Calculated properties

r²SCAN run on NaRaP (space group P-62m) finished: crystallographic density D_x = 5.08 g cm⁻³, energy above the convex hull of competing phases = -57 meV atom⁻¹, cohesive energy = 2.84 eV per atom
r2SCAN+rVV10 run on Ni4Co3V9B18N18Cl32 (space group P3m1) finished: V/N = 17 Å3/atom
r2SCAN+U run on BaNi2SiO6 (space group P1) finished: crystallographic density D_x = 5.07 g cm⁻³, energy above the convex hull of competing phases = 78 meV atom⁻¹
r2SCANh run on Ti2MnNi4Sb4 (space group I-42m) (remark: the magnetic order is undecided) finished: net magnetic moment μ = 0.3 μB/atom
r2SCAN+U run on FeAlO3 (space group R3c) finished: shear modulus of elasticity = 122 GPa, Young's modulus (Y) = 312 GPa
r²SCAN run on LuCr4Si2 (space group Pnnm), (110) surface finished: γ_surf = 1.9 J/m^2
r²SCAN run on Mn2IrAl (space group Pnma) finished: V/N = 14 Å3/atom
r²SCAN run on Zr2NbN3 (space group R3m) finished: crystallographic density D_x = 7.60 g cm⁻³, energy above the convex hull of competing phases = 49 meV atom⁻¹, cohesive energy = 7.06 eV per atom, N(E_F) = 0.07 per eV per atom
r2SCAN+U run on MgTi(BO3)2 (space group P-31c) finished: crystallographic density D_x = 3.42 g cm⁻³
r2SCAN+rVV10 run on KCoSe2 (space group C2/c) finished: net magnetic moment μ = 0.0 μB/atom
r2SCAN+U run on scandia (space group R-3c), no spin finished: V/N = 12 Å3/atom; vs lab value: Sc2O3 (Ia-3): volume 11.89 Å³/atom (296 K, diffraction)
HSE run on K3Mg3Co5Ir4O24 (space group P312) finished: computed minimum direct energy gap = 1.25 eV
r2SCAN+rVV10 run on SrAg2F4 (space group I4/mcm) finished: ΔE_f = -2.4 eV per atom
r2SCAN+rVV10 run on AlNbIrTe5 (space group P-1) finished: net magnetic moment μ = 0.0 μB/atom
r²SCAN run on PdAgGa2 (space group F-43m) finished: net magnetic moment μ = 0.0 μB/atom
r2SCAN+U run on CaBiFeO4 (space group Pnma) finished: net magnetic moment μ = 0.0 μB/atom
HSE run on KC12(PF6) (space group P-1) finished: computed electronic band gap = 0.0 eV
r2SCANh run on perovskite strontium hafnium sulfide finished: V/N = 23 Å3/atom
r2SCAN+rVV10 run on MgCr2ZrTe5 (space group C2/m) (remark: the magnetic order is undecided) finished: maximum atomic magnetic moment μ_max = 3.73 Bohr magnetons, saturation magnetization = 0.39 T, Fermi-level spin polarization magnitude = 79 %, E(lowest non-FM order) − E(FM) = 1 meV per magnetic atom
r2SCAN+rVV10 run on Sc(AsF6)F2 (space group P-1) finished: crystallographic density D_x = 2.98 g cm⁻³, energy above the convex hull of competing phases = -4 meV atom⁻¹, cohesive energy = 4.50 eV per atom
r²SCAN run on LaZr3N5 (space group Cmcm) finished: crystallographic density D_x = 6.59 g cm⁻³, energy above the convex hull of competing phases = -22 meV atom⁻¹, cohesive energy = 6.82 eV per atom
r2SCAN+rVV10 run on InSn2Bi (space group Pmmn), (110)-oriented surface finished: γ_surf = 0.6 J/m^2
r2SCAN+rVV10 run on K2PrCl5 (space group Pnma) (remark: 4f moments left out) finished: net magnetic moment μ = 0.0 μB/atom
r²SCAN run on Ta4MnC3 (space group P6_3/mmc), (10-11)-oriented surface finished: γ_surf = 2.5 J/m^2
r2SCAN+rVV10 run on Co2Sb2Se5 (space group P21/m) finished: V/N = 25 Å3/atom
r²SCAN run on SrCoN (space group Cmcm) finished: ΔE_f = -0.6 eV per atom
r2SCAN+rVV10 run on InHfPSe6 (space group P21/c) finished: crystallographic density D_x = 5.27 g cm⁻³, energy above the convex hull of competing phases = 192 meV atom⁻¹, cohesive energy = 3.80 eV per atom
r2SCAN+rVV10 run on Ti4CO2 (space group C2/c) finished: ΔE_f = -2.0 eV per atom
HSE run on Mg3Al3N5 (space group R-3m) finished: V/N = 11 Å3/atom
r²SCAN run on MnZrGeN3 (space group Pm) finished: maximum atomic magnetic moment μ_max = 3.90 Bohr magnetons, saturation magnetization = 0.00 T, Fermi-level spin polarization magnitude = 0.00 %, E(lowest non-FM order) − E(FM) = -280 meV per magnetic atom
r²SCAN run on Ni5Pt2 (space group C2/m), (112)-oriented surface finished: vacuum work function = 5.0 eV
r2SCAN+rVV10 run on Zn2CrS4 (space group Cm) (remark: the magnetic order is undecided) finished: maximum atomic magnetic moment μ_max = 2.54 Bohr magnetons, saturation magnetization = 0.20 T, Fermi-level spin polarization magnitude = 59 %, E(lowest non-FM order) − E(FM) = 0.0 meV per magnetic atom